* Na3GaF6 (sodium hexafluorogallate) (Fm-3m, No. 225): GW (G₀W₀@PBEsol) theoretical smallest direct gap 9.744 eV
* BiFe2LaO6 (R32, No. 155): DFT (PBEsol) density of states within about 0.2 eV of the Fermi energy 0.553 states/eV per atom, near-EF spin polarization -64.88 %, largest single-site spin moment (m_max) 2.659 μ_B
* Ge2Te5Y2 (P-3m1, No. 164), ε_[1-100] = -1.5%, uniaxial: rev-vdW-DF2 unit-cell parameter a 4.252 angstrom, unit-cell parameter c 17.47 angstrom, volumetric mass density 5.782 g/cm3, average nearest-neighbor distance 2.979 angstrom, minimum distance from Y to its nearest neighbors 2.959 angstrom, d_max from Y to its first coordination shell 3.210 angstrom
* B6Ba2CdO12 (R-3, No. 148), lattice parameters set to Ba2MgB6O12 values: vdW-DF2 theoretical smallest direct gap 5.069 eV
* F7FeHfRb (Cmcm, No. 63): DFT (r2SCAN) largest single-site spin moment (m_max) 3.730 μ_B
* 3R-AgInO2: DFT (r2SCAN) theoretical smallest direct gap 1.489 eV [observed: smallest direct gap 3.0 eV (3-layer polytype, powder, diffuse reflectance)]
* AsB3 (Cm): rVV10 lowest optical phonon frequency at Γ (imaginary shown as negative) 188.2 cm-1
* Zn2SeTe (R3m): DFT (r2SCAN) relative total energy (P-4m2 phase taken as zero) 5.15 meV/atom
* O8Si3Ti (P2/m, No. 10): DFT (PBE) K0 251 GPa
* ordered In0.5Ga0.25Al0.25As (I-4, No. 82): DFT (PBEsol) volumetric mass density 5.141 g/cm3, average nearest-neighbor distance 2.502 angstrom, unit-cell parameter a 5.880 angstrom, unit-cell parameter c 11.70 angstrom, avg. NN distance at the As site (4 neighbors) 2.544 angstrom
* O9Pb3SnTi2 (Cm, No. 8): DFT (PBEsol) V/N 12.8 Å³ per atom
* CaNi2O7Pb2 (Cmc2_1, No. 36): DFT (r2SCAN) largest single-site spin moment (m_max) 1.600 μ_B